At the vdW-DF3-opt2 level, Co2Al2Si (P-3m1) (uniaxial strain ε = +1% along [0001]) shows a volume of 12.8 Å³/atom.
According to DFT (PBEsol), Zr2Zn2Al3In (Fmmm) has a compression modulus of 109 GPa.
At the DFT (PBEsol) level, lithium zinc bromide (I-4) shows a G_VRH of 6.43 GPa, a Hill Young's modulus E_H of 16.74 GPa, a stiffness matrix element C11 of 20.12 GPa, a stiffness matrix element C12 of 13.33 GPa, a stiffness matrix element C13 of 10.74 GPa and a stiffness matrix element C33 of 17.81 GPa.
According to DFT (PBEsol), MgHgC4N4S4 (I-4) (remark: without LO-TO splitting) has a highest Γ-point phonon frequency of 2158 1/cm.
According to HSE06+D3(BJ), ScSb2Se2S2Br (C2/m) has a lowest zone-center optical phonon frequency (negative if imaginary) of 52.83 1/cm.
At the HISS+SOC level, CuIn4Sb (C2/m) (on the lattice of AgIn4Sb) shows a mean density of states in a window of roughly ±0.2 eV centred on E_F of 0.387 states/eV per atom.
According to BLYP, Sr2CaAg3 (P4/mmm) has a mean density of states in a window of roughly ±0.2 eV centred on E_F of 0.816 states/eV per atom.
According to DFT-LDA, Na4SrAs2 (R-3m) has a hole effective mass (harmonic mean over directions) of 0.533 mₑ.
At the SevenNet-0 (machine-learned potential) level, BaRh2GaAs (I4mm) (under biaxial strain of -0.5% in the (100) plane) (remark: without LO-TO splitting) shows a highest Γ-point phonon frequency of 225 1/cm.
At the optB88-vdW level, hafnium oxide (Pa-3) shows a volume of 11.4 Å³/atom. As measured, HfO2 (P21/c) has a volume of 11.53 Å³/atom (diffraction).
At the r2SCAN meta-GGA level, Rb2TaF4 (Fmmm) shows a volume of 18.7 Å³/atom.
According to DFT (PBEsol), CsAuZnSe2 (Cmme) (+2.25% shear strain between [001] and [100]) has a strain energy E_s of 0.579 meV atom⁻¹ and a stress in shear of 0.293 GPa.
At the DFT (PBEsol) level, Be2Zn2Te3S (Pm) shows a compression modulus of 59 GPa.
According to HSEsol, rock-salt TaC (Fm-3m) (+4.5% uniaxial strain along [110]) has a mean density of states in a window of roughly ±0.2 eV centred on E_F of 0.255 states/eV per atom, a mean Fermi velocity ⟨v_F⟩ of 11.53 10⁵ m/s and a uniaxial stress (tension positive) of 22.74 GPa.
At the SevenNet-0 (machine-learned potential) level, HfSiC2 (Pmc21) shows a formation enthalpy of -0.26 eV atom⁻¹.
According to r2SCAN meta-GGA, Mg2BeHgZn2Te3S3 (P1) has a volume of 24.9 Å³/atom.